{"formula": "Cd2SSe", "sg": "No. 31", "case": "ε_biax = +1% in the (001) plane", "xc": "Stillinger-Weber (force field)", "energy relative to the unstrained cell [meV/atom]": 1.692, "mean in-plane stress, positive in tension [GPa]": 1.022}
{"formula": "AgBP2S6", "case": "two-dimensional structure", "xc": "GGA-PBE", "calculated smallest direct gap [eV]": 1.251}
{"formula": "As3Ga4P", "sg": "No. 160", "xc": "GGA-PBE", "mean electron mass [electron masses]": 0.03, "expt.": "GaP0.25As0.75 (alloy, F-43m): electron mass 0.15 m_e (5.7e+18 carriers per cm³, 300 K, n-type, reflectivity and Faraday rotation)"}
{"formula": "indium monoselenide", "case": "two-dimensional structure, +0.75% in-plane biaxial strain", "xc": "PBE+D3(BJ)+SOC", "ionization potential [eV]": 5.86}
{"formula": "carbon dioxide", "sg": "No. 154", "case": "2.5 GPa", "xc": "GW (G0W0@PBEsol)", "calculated band gap [eV]": 9.10}
{"formula": "Janus SnSSe", "sg": "P3m1", "xc": "LDA", "calculated smallest direct gap [eV]": 1.004}
{"formula": "strontium zirconate", "sg": "No. 127", "xc": "GGA-PBEsol", "calculated band gap [eV]": 3.26}
{"formula": "CoCu", "sg": "No. 187", "xc": "GGA-PBEsol", "net moment [μB per atom]": 0.78}
{"formula": "GeO4Si", "sg": "No. 65", "case": "[100] axis strained uniaxially by +1.2%", "xc": "r²SCAN", "remark": "without LO-TO splitting", "top optical phonon [cm⁻¹]": 896}
{"formula": "HfWO5", "sg": "I4mm", "xc": "LDA", "volume [Å³ per atom]": 18.8}
{"formula": "Cu2NiSn", "sg": "No. 59", "xc": "GGA-PBEsol", "density [g/cm³]": 9.532, "mean distance to the nearest neighbour [Å]": 2.580, "lattice constant a [Å]": 4.275, "lattice constant b [Å]": 5.238, "lattice constant c [Å]": 4.738, "mean distance from the Ni site to its 12 nearest neighbours [Å]": 2.659}
{"formula": "GaB2N2P", "sg": "P3m1", "case": "at 5 GPa", "xc": "PW91", "hole mass (harmonic mean over directions) [m_e]": 0.373}
{"formula": "Cd2Be2ZnTe5", "sg": "R3m", "xc": "r²SCAN", "energy of formation [eV per atom]": -0.45}
{"formula": "CInSnV", "sg": "No. 156", "case": "1.5 GPa", "xc": "MACE-MPA-0 (machine-learned potential)", "volume [Å³ per atom]": 19.3}
{"formula": "Zr3PtNi2Ga3", "sg": "P-62c", "xc": "GGA-PBE", "largest spin moment on one atom [μB]": 0.000}
{"formula": "C8PbSi7", "sg": "No. 6", "xc": "GGA-PBEsol", "transverse speed of sound in a polycrystal [km/s]": 5.779, "elastic Debye temperature [K]": 849.5}
{"formula": "CdMgS3Zn", "sg": "No. 156", "case": "ε_biax = +1.2% in the (0001) plane", "xc": "HSE06@PBE", "calculated band gap [eV]": 2.54}
{"formula": "SnCoO2", "sg": "Pmmm", "xc": "RPBE", "net moment [μB per atom]": 0.00}
{"formula": "MgTi11Si8", "sg": "P4/m", "xc": "PET-OMat-S (machine-learned potential)", "volume [Å³ per atom]": 15.4}
{"formula": "I2Li2NbP2Ta", "sg": "No. 187", "xc": "GGA-PBEsol", "density of states within about 0.4 eV of the Fermi level [states/eV per atom]": 0.612}
{"formula": "InGa2Al2N5", "sg": "R3m", "xc": "GGA-PBEsol", "lowest optical phonon at the zone centre (negative if imaginary) [cm⁻¹]": 68.51}
{"formula": "anatase-type ZrO2", "sg": "I41/amd", "case": "+2% biaxial strain in the (001) plane, other dimensions held", "xc": "r²SCAN", "calculated band gap [eV]": 4.28, "expt.": "unstrained ZrO2 (phase not stated): band gap 5.7 eV (approximate)"}
{"formula": "CdS", "sg": "P63mc", "xc": "PBE+U", "calculated band gap [eV]": 1.19, "expt.": "CdS (F-43m): band gap 2.5 eV"}
{"formula": "B-Nb2O5", "sg": "C2/c", "case": "-1.5% uniaxial strain along [100], other dimensions held", "xc": "GGA-PBEsol", "mean electron mass [electron masses]": 1.26, "expt.": "unstrained Nb2O5 (phase not stated): electron mass 3 m_e (density-of-states)"}
{"formula": "PbCdS2", "sg": "P3m1", "xc": "GGA-PBE", "hole mass (harmonic mean over directions) [m_e]": 0.793}
{"formula": "AlB2-type yttrium diboride", "xc": "LAK", "density of states within about 0.2 eV of the Fermi level [states/eV per atom]": 0.271, "mean Fermi velocity [10⁵ m/s]": 6.616}
{"formula": "iron palladium", "sg": "No. 156", "xc": "MEAM (force field)", "remark": "without LO-TO splitting", "top optical phonon [cm⁻¹]": 224}
{"formula": "C3Si2", "sg": "R3m", "case": "+1.5% biaxial strain in the (0001) plane, other dimensions held", "xc": "r²SCAN", "hole mass (harmonic mean over directions) [m_e]": 0.591}
{"formula": "Ge2Se3Sn", "sg": "No. 8", "xc": "PET-OMAD-S (machine-learned potential)", "volume [Å³ per atom]": 23.5}
{"formula": "SSe2TeZn4", "sg": "No. 6", "xc": "Stillinger-Weber (force field)", "shear modulus (Hill average) [GPa]": 33.58, "Young's modulus (Hill average) [GPa]": 88.30}
{"formula": "CuSnO2", "sg": "P4mm", "xc": "LDA+U", "density of states within about 0.2 eV of the Fermi level [states/eV per atom]": 0.432, "mean Fermi velocity [10⁵ m/s]": 3.388}
{"formula": "BiFe3Li4O8", "sg": "No. 166", "xc": "r²SCAN", "net moment [μB per atom]": 0.31}